Calculated properties

Calculations on the (10-13) surface plane of NaBiGeTe<sub>3</sub> [P3m1] with r²SCAN+rVV10 yield a surface energy of 0.38 J m⁻². With r²SCAN, we obtain for Sr<sub>3</sub>Ta<sub>4</sub>O<sub>12</sub> [Im-3m] a density ρ of 7.68 g/cm3, an energy relative to the most stable decomposition products of 26 meV atom⁻¹, an atomization energy per atom of 6.98 eV atom⁻¹ and a density of states at the Fermi energy of 0.18 per eV per atom. With r²SCAN, we obtain for LaGeSbO<sub>6</sub> [P312] a κ<sub>ph</sub>,a (300 K, r2SCAN BTE) of 10.07 W/mK, a phonon thermal conductivity along b at 300 K from r²SCAN Boltzmann transport calculations of 10.07 W/mK, a lattice contribution to the c-axis thermal conductivity at 300 K from Boltzmann transport theory at the r2SCAN level of 7.58 W/mK, a Λ at κ<sub>cum</sub>/κ<sub>L</sub> = 0.5 (r2SCAN phonon BTE, 300 K) of 30.0 nm, a lattice contribution to the thermal conductivity at 300 K (directional average, single isotope per element, r2SCAN + BTE) of 9.30 W/mK and a four-phonon contribution to the total scattering rate of heat-carrying phonons at 300 K (BTE, r2SCAN) of 4.0 %. With HSE06, on the structure from r²SCANh, we obtain for Bi<sub>2</sub>TeO<sub>6</sub> [Cmce] an electronic contribution to the relative permittivity at the HSE06 level of 5.06. Calculations on alpha-samarium(III) sulfide with r²SCAN yield a ΔE<sub>f</sub> of -2.40 eV atom⁻¹. In the lab, Sm2S3 (phase not stated) shows a formation enthalpy of -1058 kJ/mol (298.15 K). With r²SCAN, we obtain for Ca<sub>3</sub>YZn<sub>4</sub> [Amm2] a calculated energy gap of 0.00 eV. With Ziman's formula (on r²SCAN's electron-phonon coupling, with PBEsol's spin-orbit correction), we obtain for Th2Ge3Sb [Amm2] (spin-orbit: if heavy) a temperature coefficient of the phonon-limited resistivity at 300 K (r2SCAN, with any spin-orbit correction) of 0.352 % per K. With HSE06, we obtain for ZnAlAsS [R3m] a calculated direct band gap of 2.30 eV. With r²SCAN+U, we obtain for Fe9Ga7O24 [P1] a density ρ of 5.43 g/cm3 and an energy relative to the most stable decomposition products of 18 meV atom⁻¹. With HSE06+D3, we obtain for In<sub>2</sub>GeTe [I-42d] a calculated direct band gap of 0.65 eV, a calculated band gap including spin-orbit coupling of 0.47 eV, a density ρ of 5.71 g/cm3 and an energy relative to the most stable decomposition products of 47 meV atom⁻¹. With r²SCAN, we obtain for Y<sub>4</sub>Se<sub>3</sub> [Cmmm] a volume per atom of 26.0 Å3/atom. Calculations on KLaTe<sub>2</sub> [R-3m] with HSE06 yield a calculated energy gap of 2.25 eV. Calculations on erbium aluminate (ErAlO<sub>3</sub>) [Pnma] with r²SCAN yield a density ρ of 8.05 g/cm3 and an energy relative to the most stable decomposition products of -2 meV atom⁻¹. Calculations on the (111) surface of Mn3Pd7 [C2/m] with r²SCAN yield a surface energy of 1.79 J m⁻². With r²SCAN+U, with independent particles, we obtain for iron antimonate (FeSbO<sub>4</sub>) [Cmmm] (gap: own, wavelength: 365, period: 100, width: 30, height: 150) a refractive index n of the film at 365 nm of 2.73 and an extinction coefficient k of the film at 365 nm of 0.52. Calculations on the (112) surface of BeGeP2 [I-42d] with r²SCAN (remark: may be polar) yield a surface energy of 1.33 J m⁻². Calculations on AgBSe<sub>2</sub> [I-42d] with HSE06 yield a calculated direct band gap of 2.62 eV. With strained cells' stresses (r²SCAN+rVV10), we obtain for Na<sub>3</sub>TeF [Pm-3m] (temperature: 900, bands: hse06, carriers: holes, doping: 19) a longitudinal elastic constant supplied to AMSET of 68 GPa. With the Boltzmann equation for a metal (on r²SCAN's electron-phonon coupling, with PBEsol's spin-orbit correction), we obtain for TaNi5Zn2 [P4/mmm] (spin-orbit: if heavy) a r2SCAN electron-phonon resistivity at 300 K, SOC-corrected where applicable of 51.04 uOhm cm, a ρ<sub>el</sub>-ph (T = 300 K, lowest-resistivity direction) of 39.71 uOhm cm, a maximum-to-minimum directional resistivity ratio of 1.50, an electron λ<sub>mfp</sub> (300 K, r2SCAN, any SOC correction applied) of 4.0 nm, an electron Drude lifetime τ<sub>D</sub> at T = 300 K from r2SCAN, with spin–orbit correction if any of 11.3 fs and a 300 K resistivity of 8-nm-wide square nanowires from r2SCAN, corrected for spin-orbit interaction where applicable of 51.3 uOhm cm. With r²SCAN+U, we obtain for CaCu<sub>6</sub>O<sub>8</sub> [Fm-3m] a total magnetic moment per atom of 0.27 μ_B/atom. With r²SCAN, we obtain for W<sub>6</sub>Fe<sub>6</sub>C [Fd-3m] a volume per atom of 12.9 Å3/atom. Experiment gives it a volume of 12.56 Å³/atom (diffraction). With r²SCAN, we obtain for AgCuIn<sub>10</sub>S<sub>16</sub> [P-4m2] a κ<sub>ph</sub>,a (300 K, r2SCAN BTE) of 2.53 W/mK, a phonon thermal conductivity along b at 300 K from r²SCAN Boltzmann transport calculations of 2.53 W/mK, a lattice contribution to the c-axis thermal conductivity at 300 K from Boltzmann transport theory at the r2SCAN level of 2.47 W/mK, a Λ at κ<sub>cum</sub>/κ<sub>L</sub> = 0.5 (r2SCAN phonon BTE, 300 K) of 86.3 nm, a lattice contribution to the thermal conductivity at 300 K (directional average, single isotope per element, r2SCAN + BTE) of 2.51 W/mK and a four-phonon contribution to the total scattering rate of heat-carrying phonons at 300 K (BTE, r2SCAN) of 7.6 %. Calculations on strontium selenate (SrSeO<sub>4</sub>) [I4<sub>1</sub>/a] (temperature: 300) with r²SCAN yield a largest eigenvalue of κ<sub>lat</sub> (r2SCAN, phonon BTE, T = 300 K) of 3.88 W/mK, a lattice contribution to the thermal conductivity at 300 K (directional average, single isotope per element, r2SCAN + BTE) of 3.55 W/mK, a four-phonon contribution to the total scattering rate of heat-carrying phonons at 300 K (BTE, r2SCAN) of 7.6 %, a Λ at κ<sub>cum</sub>/κ<sub>L</sub> = 0.5 (r2SCAN phonon BTE, 300 K) of 13.3 nm, a κ<sub>ph</sub>,a (300 K, r2SCAN BTE) of 3.88 W/mK and a phonon thermal conductivity along b at 300 K from r²SCAN Boltzmann transport calculations of 3.88 W/mK. Calculations on Sr2GeO4 [P21/c] with r²SCAN+rVV10 yield a shear modulus of elasticity of 45 GPa and a tensile modulus of 116 GPa. With HSE06, we obtain for chalcopyrite BeSnP<sub>2</sub> an a-axis lattice thermal conductivity at 300 K (BTE, HSE06) of 39.36 W/mK, a lattice thermal conductivity along the b axis at 300 K from the Boltzmann transport equation with HSE06 of 39.36 W/mK, a component of the lattice thermal conductivity tensor along c at 300 K (DFT-HSE06, BTE) of 35.73 W/mK, a Λ<sub>50</sub> at 300 K (phonon BTE, HSE06) of 453.2 nm, a direction-averaged LTC in the isotopically pure limit at 300 K (phonon BTE at the HSE06 level) of 45.39 W/mK and a fractional four-phonon scattering rate Γ<sub>4</sub>/Γ<sub>tot</sub> of heat-carrying phonons at 300 K from the HSE06 Boltzmann transport equation (BTE) of 6.0 %. With Meep, on r²SCAN, we obtain for ZrPdSb [Pnma] a wire-grid extinction ratio (ER) at λ = 248 nm of 30.8 dB and a pass-axis transmittance of the wire grid at 248 nm of 44 %. With r²SCAN+rVV10, we obtain for ScMgIn [P6<sub>3</sub>/mmc] a total magnetic moment per atom of 0.00 μ_B/atom. With r²SCAN, we obtain for Mo2CoB2 [Immm] a ΔE<sub>f</sub> of -0.46 eV atom⁻¹. With r²SCAN+rVV10, with independent particles, we obtain for SnSb<sub>2</sub>Te<sub>3</sub> [P-3m1] an extinction coefficient k of the film at 193 nm of 1.53 and a refractive index n of the film at 193 nm of 1.18. Calculations on MgNiF<sub>6</sub> [R-3] with r²SCAN+U+rVV10 yield a shear modulus of elasticity of 42 GPa and a tensile modulus of 100 GPa. Calculations on SrInIO6 [P-31c] with r²SCAN yield a κ<sub>ph</sub>,a (300 K, r2SCAN BTE) of 6.06 W/mK, a phonon thermal conductivity along b at 300 K from r²SCAN Boltzmann transport calculations of 6.06 W/mK, a lattice contribution to the c-axis thermal conductivity at 300 K from Boltzmann transport theory at the r2SCAN level of 3.26 W/mK, a Λ at κ<sub>cum</sub>/κ<sub>L</sub> = 0.5 (r2SCAN phonon BTE, 300 K) of 38.8 nm, a lattice contribution to the thermal conductivity at 300 K (directional average, single isotope per element, r2SCAN + BTE) of 5.14 W/mK and a four-phonon contribution to the total scattering rate of heat-carrying phonons at 300 K (BTE, r2SCAN) of 5.6 %. Calculations on Ba<sub>2</sub>Hf<sub>7</sub>O<sub>16</sub> [R-3] with r²SCAN yield a ΔE<sub>f</sub> of -3.70 eV atom⁻¹.